Benchmark for BaTm2Te4 (Pnma)

Volume: calculated: r2SCAN+rVV10 34.26 Å³/atom; r²SCAN 34.9 Å³/atom | lab: 34.16 Å³/atom (diffraction)